Calculated properties

| compound | symmetry | case | method | calculated minimum direct band gap [eV] | lab value |
|---|---|---|---|---|---|
| PbZnSiSe$_{4}$ | I-4 | - | HSE06@PBE | 2.061 | - |
| SiC | R3m | - | DFT-PBE | 1.750 | SiC (cubic, F-43m): smallest direct gap = 6.0 eV (300 K) |
| B3N2P | Imm2 | +4.5% shear strain between [001] and [100] | HSE06@PBE | 1.680 | - |
| wurtzite CuI | - | +2% uniaxial strain along [0001] | PBEsol0 | 2.433 | unstrained CuI (zincblende, F-43m): band gap = 3.1 eV |
| MgZnO2 | P3m1 | +1.5% biaxial strain in the (0001) plane | GW (G₀W₀@PBE) | 3.523 | MgZnO2 (alloy, P63mc): band gap = 4.5 eV (film) |
| SrPbTi$_{2}$O$_{6}$ | P4mm | - | hybrid DFT (HSE06) | 3.544 | - |
| MgSiO$_{3}$ | R32 | - | PBE0@PBE | 8.017 | MgSiO3 (enstatite, Pbca): band gap = 8.8 eV (300 K, normal-incidence specular reflectance) |
| 2H-ZnSe | - | -1% biaxial strain in the (0001) plane | PBE+rVV10L | 1.359 | unstrained ZnSe (wurtzite, P63mc): band gap = 2.8 eV |
| Rb2SnO2 | P212121 | -1.5% biaxial strain in the (001) plane, other dimensions held | PBE0@PBE | 3.860 | - |
| antifluorite Na$_{2}$S | Fm-3m | - | DFT (LDA) | 2.422 | - |
| Sc2S3 | C2/m | +1% uniaxial strain along [010] | PBE0 | 3.250 | unstrained Sc2S3 (Fddd): band gap = 2.8 eV |
| Ge3Si5 | P3m1 | -1% biaxial strain in the (0001) plane | GW (G₀W₀@PBE) | 1.091 | - |